Crystal & Symmetry & System & Method & Remark & Result & measured \\
\hline
In₇GaWSe₇ (indium gallium tungsten selenide) & P3m1 & - & vdW-DF-C09 & - & formation energy -0.17 eV per atom & - \\
Hf₃WO₈ (hafnium tungsten oxide) & P4̄m2 & - & PET-OMAD-S (machine-learned potential) & - & elastic constant C44 51.30 GPa; Poisson's ratio (Hill average) 0.290; longitudinal speed of sound in a polycrystal 5.388 km/s; transverse speed of sound in a polycrystal 2.929 km/s; elastic Debye temperature 443.8 K & - \\
Tl₃CeF₆ (thallium cerium fluoride) & Fm3̄m & - & WC & - & net magnetic moment 0.07 μB per atom & - \\
ZnHgSTe & R3m & - & PBEsol & doubtful: it includes the strain energy of another functional's geometry & formation energy -0.34 eV per atom & - \\
wurtzite boron arsenide & - & - & PBE & - & theoretical smallest direct gap 2.158 eV & BAs (zinc blende, F-43m): smallest direct gap 4.12 eV (300 K, spectroscopic ellipsometry) \\
ordered Mg₀.₇₅Zn₀.₂₅O & P3m1 & (112̄0) biaxial strain, ε = +3% & PET-OMAD-S (machine-learned potential) & - & volume 12.3 Å³ per atom & - \\
BiSbSeTe₂ & Cm & ε_biax = +4.5% in the (001) plane, all other strains zero & HSE06@PBE & - & theoretical band gap 0.74 eV & - \\
ZrCuSi₂ (zirconium copper silicide) & P4/nmm & (001) biaxial strain, ε = -1% & PBEsol & - & density of states within about 0.2 eV of the Fermi level 0.381 states/eV per atom; energy relative to the unstrained cell 2.390 meV/atom; mean in-plane stress, positive in tension -2.641 GPa & - \\